Simulation summary

At the MACE-MPA-0 (machine-learned potential) level, monoclinic Ni3Cu3Sn2 [Pm] (uniaxial strain ε = -1% along [001]) shows a volume per atom of 13.5 A^3/atom.
According to PET-MAD-S 1.6 (machine-learned potential), L11 NiCu (uniaxial strain ε = -1.6% along [1-100]) has a volume per atom of 10.7 A^3/atom.
According to PET-OMat-S (machine-learned potential), hexagonal NaLiBa2P2 [P-62m] has a volume per atom of 27.6 A^3/atom.
At the GGA-PBEsol level, rhombohedral Sn2Ge2SSe3 [R-3m] (+2.4% isotropic strain within the (0001) plane) shows a volume per atom of 23.6 A^3/atom.
At the PET-MAD-S 1.6 (machine-learned potential) level, antiperovskite Sc3BIn [Pm-3m] shows a volume per atom of 20.6 A^3/atom. When Sc3BIn (Pm-3m) is measured, the volume is 18.96 Å³/atom (diffraction).
According to SevenNet-0 (machine-learned potential), orthorhombic Ni2GeSi [Pmc2_1] has a volume per atom of 12.9 A^3/atom.
According to PET-OMat-S (machine-learned potential), rhombohedral PbCdTe2 [R-3m] has a volume per atom of 32.0 A^3/atom.
According to GGA-PBE, Ru2Al3 [I4/mmm] has a volume per atom of 13.8 A^3/atom.
At the PET-MAD-S 1.6+D3(BJ) (machine-learned potential) level, tetragonal Cs2CaH2Cl2 [P4/mmm] shows a volume per atom of 32.5 A^3/atom.
According to PET-OMat-S (machine-learned potential), thortveitite-type Mg2As2O7 (+1.5% isotropic strain within the (010) plane) has a volume per atom of 12.5 A^3/atom. Experimentally, unstrained Mg2As2O7 (C2/m) has a volume of 11.77 Å³/atom (diffraction).
At the GGA-PBE level, cubic Lu4NiAl12 [Im-3m] shows a volume per atom of 18.1 A^3/atom.
At the WC level, spinel Zr3N4 shows a volume per atom of 13.5 A^3/atom. In the lab, Zr3N4 (I-43d) shows a volume of 10.94 Å³/atom (diffraction).